First-principles data

crystal & space group & system & functional & remark & result & experimental value \\
\hline
orthorhombic SnS & No. 64 & - & rev-vdW-DF2 & - & direction-averaged hole mass m$_{h}$ (harmonic mean) 0.218 mₑ & SnS (orthorhombic, Pnma): hole mass 0.95 m_e (density-of-states) \\
tetragonal La$_{3}$Ti$_{2}$N$_{3}$O$_{4}$ & No. 119 & - & PET-OMAD-S (machine-learned potential) & - & average volume per atom 13.1 Å3/atom & - \\
orthorhombic InAlAsN & No. 25 & (001)-plane biaxial strain: +1.5% & PET-OMAD-S (machine-learned potential) & doubtful: it relaxed to a cell whose proportions differ from the given one's by over 8% & energy relative to the unstrained structure 2.708 meV per atom; average of the two in-plane principal stresses (tension taken as positive) 1.548 GPa & - \\
A15 V$_{3}$Ga & - & at a pressure of 16 GPa & PBEsol & without LO-TO splitting & highest-frequency Γ mode without LO–TO splitting 304 cm^-1 & - \\
CsScCl4 & P42/nmc & +2% biaxial strain in the (001) plane, other dimensions held & PBEsol & doubtful & conduction-band effective mass 4.06 mₑ & - \\
Ba2TiSnO6 & P4/mmm & -1% biaxial strain in the (110) plane & LDA & doubtful & energy relative to the unstrained structure 3.335 meV per atom & - \\
orthorhombic NbW$_{2}$Ge$_{6}$ & No. 21 & - & PBE & - & calculated band-gap energy 0.00 eV & - \\
GaAlAsSb & P3m1 & +0.8% biaxial strain in the (0001) plane & HSE06@PBE & - & calculated minimum direct band gap 0.675 eV & - \\
ordered PdSe$_{0.5}$Te$_{0.5}$ & - & two-dimensional crystal & HSE06 & doubtful: this k-mesh is coarse for a metal & workfunction 5.29 eV & - \\
hexagonal InTaC$_{2}$ & No. 186 & - & PBE & - & direction-averaged hole mass m$_{h}$ (harmonic mean) 1.315 mₑ & - \\
monoclinic ordered In$_{0.5}$Ga$_{1.5}$O$_{3}$ & No. 8 & -2% [100] uniaxial strain & GLLB-SC & doubtful & direction-averaged hole mass m$_{h}$ (harmonic mean) 3.906 mₑ & - \\
monoclinic ordered Sn$_{1.5}$Ge$_{0.5}$SiN$_{4}$ & No. 6 & -1% [001] uniaxial strain & PBE & - & energy relative to the unstrained structure 0.627 meV per atom; uniaxial stress (+ tensile, − compressive) -1.364 GPa & - \\
monoclinic MnZn$_{5}$O$_{6}$ & No. 8 & - & HSE06 & not the ground state & net spin moment 0.42 μB per atom & - \\
InS & - & two-dimensional crystal, +3.2% in-plane uniaxial strain perpendicular to the shortest lattice vector & LDA & - & energy relative to the unstrained structure 5.775 meV per atom; uniaxial stress (tension positive) 1.841 N/m & - \\
cubic SrTiO$_{3}$ & No. 221 & (001)-plane biaxial strain: +3% & PBEsol & - & average volume per atom 12.3 Å3/atom & unstrained SrTiO3 (Pm-3m): volume 11.85 Å³/atom (diffraction) \\
TiMo2NiGe8 & Pm & -3% biaxial strain in the (010) plane, other dimensions held & SevenNet-l3i5 (machine-learned potential) & - & energy relative to the unstrained structure 25.65 meV per atom; average of the two in-plane principal stresses (tension taken as positive) -8.887 GPa & - \\
orthorhombic LiNbO$_{3}$ & No. 63 & - & RPBE & - & average volume per atom 14.9 Å3/atom & LiNbO3 (R3c): volume 10.55 Å³/atom (diffraction) \\
hexagonal AlBN$_{2}$ & No. 187 & - & vdW-DF-C09 & doubtful: it relaxed to a cell whose proportions differ from the given one's by over 8% & formation energy from the elements -0.69 eV/atom & - \\
hexagonal YSc & No. 187 & (0001)-plane biaxial strain: +2.4% & PBEsol & - & mean density of states in a window of roughly ±0.2 eV centred on E$_{F}$ 1.916 states/eV per atom; average Fermi velocity 2.509 10⁵ m/s; energy relative to the unstrained structure 9.125 meV per atom; average of the two in-plane principal stresses (tension taken as positive) 2.339 GPa & - \\
rhombohedral Mg$_{2}$TiSiO$_{6}$ & No. 146 & -3% [1-100] uniaxial strain & LDA & - & direction-averaged hole mass m$_{h}$ (harmonic mean) 1.514 mₑ & - \\
rocksalt TiN & - & -4.5% biaxial (001) strain at constant perpendicular cell length & revPBE & without LO-TO splitting & highest-frequency Γ mode without LO–TO splitting 645 cm^-1 & - \\
trigonal Li$_{2}$MnN$_{2}$ & No. 164 & - & r²SCAN & - & lowest zone-center optical phonon frequency (negative if imaginary) 327.3 cm^-1 & - \\
monoclinic ordered Ge$_{0.25}$Si$_{0.75}$ & No. 6 & - & HSE06@PBE & - & calculated minimum direct band gap 1.217 eV & - \\
tetragonal WO$_{3}$ & No. 130 & - & r²SCAN & - & lowest zone-center optical phonon frequency (negative if imaginary) -111.0 cm^-1 & - \\
monoclinic PdPtGe & No. 6 & (010)-plane biaxial strain: +1.6% & rSCAN & - & calculated band-gap energy 0.00 eV & - \\
BiSbSe3 & - & sheet & r²SCAN & doubtful & electron affinity 5.06 eV & - \\
orthorhombic Ba$_{2}$ZnS$_{3}$ & No. 62 & -1.5% biaxial (001) strain at constant perpendicular cell length & PBE & - & calculated band-gap energy 2.01 eV & unstrained Ba2ZnS3 (Pnma): band gap 3.18 eV (powder, optical absorption spectrum) \\
trigonal SnCd$_{2}$Se$_{2}$Te & No. 156 & using the SnGe$_{2}$Se$_{2}$Te cell parameters & PBEsol & - & mean density of states in a window of roughly ±0.2 eV centred on E$_{F}$ 0.143 states/eV per atom & - \\
monoclinic MgZn$_{6}$O$_{7}$ & No. 8 & - & PBE & - & direction-averaged hole mass m$_{h}$ (harmonic mean) 0.518 mₑ & - \\
AgCuCd & Imma & - & PBEsol & - & theoretical density 9.588 g/cm^3; mean nearest-neighbour (NN) spacing 2.660 angstrom; unit-cell edge length a 4.945 angstrom; lattice parameter b 5.529 angstrom; average nearest-neighbor distance at the 16-coordinate Cd site 3.077 angstrom & - \\
rhombohedral ordered Sn$_{0.5}$Ge$_{0.25}$Si$_{0.25}$ & No. 160 & - & PET-OMAD-S (machine-learned potential) & - & average volume per atom 27.6 Å3/atom & - \\
monoclinic MgCdZnO$_{3}$ & No. 8 & - & PBEsol & - & conduction-band effective mass 0.18 mₑ & - \\